Calculated properties

According to r2SCAN, In2BiTe (P4/mmm) has a crystal density of 7.74 g/cm3, an energy relative to competing phases of 79 meV/atom, a cohesive energy of the solid of 2.54 eV per atom and a DOS at the Fermi level of 0.37 per eV per atom.
According to r2SCAN, Be3GeAs2Te2 (P-4m2) has a V/N of 21.1 A^3/atom.
According to r²SCAN+U, MgTiTeO6 (P312) has a heat of formation of -2.31 eV per atom.
According to r2SCAN, BaNb2O6 (R3m) has a V/N of 14.4 A^3/atom. As measured, BaNb2O6 (P21/c) has a volume of 13.86 Å³/atom (diffraction).
At the r2SCAN level, ordered Mn5Ge1.5Si1.5 (P-62m) shows a bulk modulus K of 131 GPa.
At the r²SCAN+U level, Cr2F5 (C2/c) shows a bulk modulus K of 48 GPa.
At the r²SCAN+rVV10 level, Mo2AsTe4 (P-3m1) shows a crystal density of 7.19 g/cm3, an energy relative to competing phases of 1 meV/atom and a cohesive energy of the solid of 3.84 eV per atom.
At the r2SCAN level, Lu2Ta3N4 (P6_3/mmc) shows a V/N of 12.6 A^3/atom.
According to PBEsol, Zr2MoTc (Fm-3m) has a heat of formation of -0.14 eV per atom.
At the r2SCAN level, MgO2 (Pbca) shows a heat of formation of -1.85 eV per atom. As measured, MgO2 (Pa-3) has a formation enthalpy of -148.9 kcal/mol (298 K).
At the r2SCAN level, ZnSi2S (R3m) (temperature: 300, grain: 20) shows a LTC in the direction of easiest heat flow at room temperature from the phonon Boltzmann equation at the r2SCAN level of 21.08 W m⁻¹ K⁻¹, an isotropic average of the lattice thermal conductivity tensor at room temperature without isotopic disorder (phonon Boltzmann equation, r2SCAN meta-GGA) of 20.73 W m⁻¹ K⁻¹, a 4-phonon to total scattering rate ratio for heat-carrying modes (phonon BTE, r2SCAN, 300 K) of 8.2 %, a phonon mean free path at 50% cumulative lattice thermal conductivity at room temperature (BTE, r2SCAN) of 91.7 nm, a phononic thermal conductivity κ_ph parallel to the crystallographic a axis at room temperature from the BTE at the r2SCAN level of 21.08 W m⁻¹ K⁻¹ and a b-axis κ_l at room temperature obtained by solving the BTE with the r²SCAN functional of 21.08 W m⁻¹ K⁻¹.
According to r²SCAN+U, a (131) slab of CaLaFeO4 (Cmc2_1) has a γ_surf of 1.15 J m-2.
According to Boltzmann equation in PET-MAD, on a structure that the potential relaxed and DFT didn't, BeTa2SiO8 (I-4m2) (temperature: 300) has a MLIP-BTE ⟨κ_lat⟩ at room temperature of 14.78 W m⁻¹ K⁻¹, a largest principal value of the lattice thermal conductivity tensor at room temperature (machine learning interatomic potential, phonon BTE) of 15.30 W m⁻¹ K⁻¹, a smallest eigenvalue of κ_lat (ML potential, phonon BTE, T = 300 K) of 14.52 W m⁻¹ K⁻¹, a lattice thermal conductivity anisotropy ratio κ_max/κ_min at room temperature (BTE, machine-learned potential) of 1.05, an average isotopically pure lattice thermal conductivity at room temperature (BTE, machine-learning potential) of 14.80 W m⁻¹ K⁻¹ and a MLIP-BTE average phonon linewidth normalized by frequency at room temperature of 1.26 %.
According to the Boltzmann equation for a metal (r²SCAN, scaled by Ziman's formula, with PBEsol's spin-orbit correction), In2Te (P-3m1) (spin-orbit: if heavy) has a ρ_ph(77 K) from Ziman's resistivity formula of 7.65 μΩ-cm.
According to HSE06 with spin-orbit coupling where it matters, averaged at 300 K, C18H5 (P2/m) (carriers: holes) has an average effective mass of holes with the HSE06 hybrid functional of 0.32 m_e.
According to HSE06, BiSbS4 (C2/m) has a theoretical bandgap of 1.64 eV.
At the r2SCAN level, BaSc2Si2O8 (R-3) shows a V/N of 13.3 A^3/atom.
According to r2SCAN, Ag2ZnGeSe4 (I-4) has a net spin moment of 0.00 Bohr magnetons per atom.
At the r²SCAN+rVV10 level, CsScO(CO3) (P-62m) shows a shear modulus μ of 41 GPa and an elastic modulus (E) of 108 GPa.
At the r²SCAN+rVV10 level, Sr3LaBi3 (P213) shows a crystal density of 6.74 g/cm3, an energy relative to competing phases of 6 meV/atom and a cohesive energy of the solid of 3.72 eV per atom.
At the HSE06 level, Cu2CdGeSe2S2 (C2) (temperature: 300) shows a largest principal value of the lattice thermal conductivity tensor at room temperature (HSE06, phonon BTE) of 4.05 W m⁻¹ K⁻¹, an average lattice thermal conductivity without isotope scattering at room temperature from the Boltzmann transport equation using HSE06 of 3.95 W m⁻¹ K⁻¹, a relative contribution of four-phonon processes to the scattering of heat-carrying modes at room temperature, from the Boltzmann transport equation with HSE06 of 14.6 %, a thermal-conductivity-weighted median phonon mean free path at room temperature from HSE06 BTE calculations of 142.3 nm, a κ_L along a at room temperature (HSE06, BTE) of 3.75 W m⁻¹ K⁻¹ and a lattice thermal conductivity κ_b at room temperature from HSE06 BTE calculations of 4.03 W m⁻¹ K⁻¹.
According to r²SCAN+rVV10, for the best-conducting or the mean polarisation, Ca2Y3Se4I2 (P-3m1) has an E_pl of the lowest plasmon mode (best-conducting or average polarization) of 1.99 eV.
At the Boltzmann equation in r²SCAN level, ZnBeSe2 (P-4m2) (temperature: 300) shows a r2SCAN BTE lattice thermal conductivity at room temperature, averaged over x, y and z of 22.36 W m⁻¹ K⁻¹, a r2SCAN phonon thermal conductivity κ_ph in the direction of poorest heat conduction at room temperature of 18.1 W m⁻¹ K⁻¹, a κ_L,max/κ_L,min at room temperature (r2SCAN, BTE) of 1.35, a r2SCAN BTE mode-averaged phonon linewidth normalized by frequency at room temperature of 0.58 % and a fractional contribution of intermode tunnelling to κ_ph at room temperature from the phonon Boltzmann equation in r2SCAN of 0.23 %.
At the r2SCAN level, a (0001) slab of HfTaB4 (P6/mmm) shows a γ_surf of 3.18 J m-2.